Computed values

At the HSE06 level, tin(II) oxide carbodiimide (Sn2O(CN2)) [Pccn] shows a theoretical electronic band gap of 1.75 eV.

According to r²SCAN+rVV10, RbBa2Sb5 [Cmc2_1] has a bulk modulus of 27 GPa.

According to HSE06, K2(ClO4)Cl [P4/nmm] has a theoretical electronic band gap of 5.85 eV.

When Zr (α (hcp), P63/mmc) is measured, the mean surface energy is 1.9 J/m². According to r2SCAN, the (10-11) surface of alpha-Zr [P63/mmc] has a surface energy of 1.73 J/m^2.

At the r2SCAN level, La3SbN2 [Pmmn] shows a shear modulus G of 31 GPa and a Young's modulus (Y) of 81 GPa.

According to r2SCAN, the (0001) surface of Li3AgZn [R3m] (remark: on the second side of (0001), next to Li) has a r2SCAN activation energy for NH3 dissociation from the gas phase of 0.21 eV, a ΔE‡_diss(NH3*, r²SCAN) of 0.92 eV and a r2SCAN TS energy for NH3 dissociation relative to the gas-phase molecule and clean surface of 0.208 eV.

At the GW (G0W0 from r²SCAN) level, Zn5In2Te8 [I-4m2] (start: r²SCAN) shows a theoretical electronic band gap of 1.75 eV.

According to HSE06, Sc2SnTe4 [C2/m] has a theoretical electronic band gap of 0.44 eV.

At the r2SCAN level, a (001) slab of TiV2N [P4/nmm] (remark: on (001), with the saddle 0.18 eV below the gas) shows a r2SCAN activation energy for H2O dissociation from the gas phase of 0.00 eV.

At the HSE06 level, Mg3In2S6 [P-3m1] shows a theoretical electronic band gap of 2.24 eV.

At the r²SCAN+rVV10 level, stannite Ag2CdGeSe4 [I-42m] shows a bulk modulus of 55 GPa.

When Sc5Pb3 (P63/mcm) is measured, the volume is 23.90 Å³/atom (diffraction). According to r²SCAN+rVV10, Sc5Pb3 [P6_3/mcm] (spin-unpolarized) has a mean atomic volume of 24.0 A^3/atom.

According to evGW0 from r²SCAN, rhenium ditelluride (ReTe2) [P-1] has a minimum vertical QP gap in eigenvalue-only self-consistent GW with fixed W (evGW0) of 1.42 eV.

According to r²SCAN+rVV10, InSnSe3 [P-31m] has a mean atomic volume of 27.8 A^3/atom.

According to r2SCAN, La5Te3 [Pnma] (remark: the magnetic order is undecided) has a total magnetic moment per atom of 0.10 μB per atom.

At the r²SCAN+rVV10 level, interstitial In in In2AsP [P-4m2] shows a relaxation volume of one In interstitial of 33.5 Å^3 and a Δμ_tot of the cell upon incorporation of a single In atom of 0.00 μB.

At the r2SCAN level, a (112) slab of Ag3CuS2 [I4_1/a] (remark: perhaps lowered by a distortion) shows a surface energy of 0.40 J/m^2.

According to r²SCAN+rVV10, LaAg(CO3)2 [Pmc2_1] has a formation energy of -1.99 eV/atom.

According to derived from a search for surface states (r²SCAN), Ba8Zr3Sb4O24 [I4/mmm] (remark: a learned potential puts a cut that couldn't be used 0.18 J/m² lower) has a surface-to-bulk band gap ratio (semilocal DFT) of 0.00 %.

At the HSE06 level, Bi8In3Nb4AsO28 [P2/m] shows a theoretical electronic band gap of 1.93 eV.

According to r²SCAN+rVV10, Zr3NbC4 [R-3m] has a crystal density of 6.88 g/cc, a signed distance to the hull of all other phases (positive above) of 7 meV per atom, an atomization energy per atom of 7.90 eV/atom and an electronic density of states at the Fermi level N(EF) of 0.25 per eV per atom.

At the HSE06 level, triclinic magnesium pyroborate shows a theoretical electronic band gap of 7.17 eV.

According to r2SCAN, a (10-1) slab of Ti3Nb2Mo [P2_1/m] has a surface energy of 2.15 J/m^2.

At the G0W0 with spin-orbit coupling level, yttrium oxyselenide (Y2O2Se) [P-3m1] shows a theoretical electronic band gap of 3.80 eV.